Calculated properties

SrAu2O4 [I41/a] by SevenNet-0 (machine-learned potential) => cell volume per atom 14.7 Å³/atom [observed: volume = 13.88 Å³/atom (diffraction)]
orthorhombic TiSi$_{3}$O$_{8}$ [Cmmm] by GGA-PBEsol => cell volume per atom 8.5 Å³/atom